Computed values

Calculations on ZrMoP(10-10) in P-62m, #189 (t_film = 17.9 Å) with PBE yield a theoretical VBM–CBM gap of 0.0 eV.
Calculations on NaO3Cl(001) in P2_1/m, #11 (t_film = 18.7 Å) with HSE06@PBE yield a theoretical VBM–CBM gap of 6.8 eV.
With PBEsol, we obtain for sodium iron arsenide(100) in P4/nmm, #129 (t_film = 7.7 Å) (remark: doubtful) a theoretical VBM–CBM gap of 0.0 eV.
Calculations on a sheet of MgCdI4 in C2/m (4 layers) with rVV10 yield a theoretical VBM–CBM gap of 2.1 eV.
Calculations on zinc-blende mercury selenide(110) in F-43m, #216 (t_film = 4.3 Å) with PBEsol yield a theoretical VBM–CBM gap of 1.1 eV. When bulk HgSe (F-43m) is measured, the band gap is 0.0 eV (zero-gap material).
Calculations on a sheet of TiPtSTe3 in Pm (2 layers) with r2SCAN+rVV10 yield a theoretical VBM–CBM gap of 0.0 eV.
Calculations on alpha-bismuth telluride with HSE06 yield a theoretical VBM–CBM gap of 0.8 eV. In experiments on it, the band gap is 0.15 eV (rhombohedral tetradymite, spectroscopy).
With HSE06@PBE, we obtain for AsNbO4 in Pna21 a theoretical VBM–CBM gap of 4.5 eV.